First-principles data

## Cu-Al compound Cu4Al (R-3m)
WC results
cell volume per atom: 12.1 Å³/atom

## Ir-Rh-Ni compound Ir7RhNi2 (P3m1), +1.5% uniaxial strain along [0001]
MACE-MPA-0 (machine-learned potential) results
cell volume per atom: 13.9 Å³/atom

## Nb-W-Ru-Ni compound NbWRuNi5 (Pmm2), -2% biaxial strain in the (001) plane
PET-OMat-S (machine-learned potential) results
cell volume per atom: 12.4 Å³/atom

## carbon dioxide (Pnma), at 0.5 GPa
HSE06+D3 results
cell volume per atom: 14.4 Å³/atom
observed: CO2 (Pa-3) at ambient pressure: volume 14.82 Å³/atom (150 K, diffraction)

## potassium tantalum niobium oxide (K2TaNbO6) (Cm), +1% uniaxial strain along [001]
PBEsol results
cell volume per atom: 12.8 Å³/atom

## Lu2GeBr2 (P-3m1)
r2SCAN+D3(BJ) results
cell volume per atom: 27.2 Å³/atom

## Sc2AsBi (P4/mmm)
MS1 results
cell volume per atom: 24.0 Å³/atom

## CdSiN2 (R-3m)
optPBE-vdW results
cell volume per atom: 16.1 Å³/atom

## hafnium tantalum titanium oxide (HfTa2TiO8) (P2/m)
PET-OMat-S (machine-learned potential) results
cell volume per atom: 12.0 Å³/atom

## hexagonal GST-225
rev-vdW-DF2 results
cell volume per atom: 30.4 Å³/atom

## carbon diselenide (P42/mnm), at 6 GPa
optB88-vdW results
cell volume per atom: 21.6 Å³/atom

## SnCdTeSe (P4/mmm), at 2 GPa
OFR2 results
cell volume per atom: 25.9 Å³/atom

## C20H20S2 (P-1)
rVV10 results
cell volume per atom: 9.3 Å³/atom
observed: volume 10.03 Å³/atom (300 K, diffraction)

## Hf-Li-Zn compound HfLi4Zn (F-43m)
PET-OMat-S (machine-learned potential) results
cell volume per atom: 16.1 Å³/atom

## niobium(II) oxide (P4/nmm)
LAK results
cell volume per atom: 12.3 Å³/atom
observed: NbO (Pm-3m): volume 12.44 Å³/atom (diffraction)

## Pd2NiSi4 (C2/m), +1.6% uniaxial strain along [100]
r2SCAN results
cell volume per atom: 14.8 Å³/atom

## dicobalt carbide (Pbcn)
HSE06 results
cell volume per atom: 8.6 Å³/atom
observed: Co2C (Pnnm): volume 9.38 Å³/atom (diffraction)

## Li5PTe (P4/mmm)
HSE06 results
cell volume per atom: 16.9 Å³/atom

## beryllium copper lead telluride (BeCu2PbTe4) (Ama2)
PBEsol results
cell volume per atom: 27.3 Å³/atom

## strontium palladium chloride (SrPdCl6) (R-3m)
PET-MAD-S 1.6 (machine-learned potential) results
remark: doubtful: it relaxed to a cell whose proportions differ from the given one's by over 8%
cell volume per atom: 29.9 Å³/atom

## LaYO2Te (I4mm), -0.8% biaxial strain in the (001) plane
r2SCAN results
cell volume per atom: 20.6 Å³/atom

## Ir-Mn compound IrMn (P4/mmm)
rMS-RPBEl results
cell volume per atom: 13.1 Å³/atom
observed: volume 13.53 Å³/atom (diffraction)

## silver indium aluminum selenide (AgIn4AlSe8) (P-42m)
r2SCAN results
cell volume per atom: 28.5 Å³/atom

## manganese ruthenium silicide (MnRu5Si4) (P4/mmm)
r2SCAN results
remark: not the ground state
cell volume per atom: 12.6 Å³/atom

## CdCrF6 (R-3)
PET-OMat-S (machine-learned potential) results
cell volume per atom: 15.2 Å³/atom
observed: volume 13.42 Å³/atom (diffraction)

## Sr-Ag-Sn compound SrAg4Sn (F-43m)
PBEsol results
cell volume per atom: 20.7 Å³/atom

## barium iridium nickel oxide (Ba2IrNiO6) (Fm-3m)
CHGNet 0.3.0 (machine-learned potential) results
cell volume per atom: 13.6 Å³/atom

## Mg2Ga2Te2Se3 (P-3m1)
r2SCAN+D3(BJ) results
cell volume per atom: 25.3 Å³/atom

## manganese osmium silicide (MnOsSi2) (P21), at 3 GPa
PET-OMat-S (machine-learned potential) results
cell volume per atom: 12.5 Å³/atom

## Ti-Rh-Al compound TiRh4Al5 (P4/mmm)
PBEsol results
cell volume per atom: 13.7 Å³/atom

## Pd-Au-Ag-Sn compound Pd4AuAgSn4 (Pm)
HSE06 results
cell volume per atom: 19.4 Å³/atom

## Mg2Pb3S3Se2 (Imm2), at 6 GPa
PBEsol results
cell volume per atom: 21.8 Å³/atom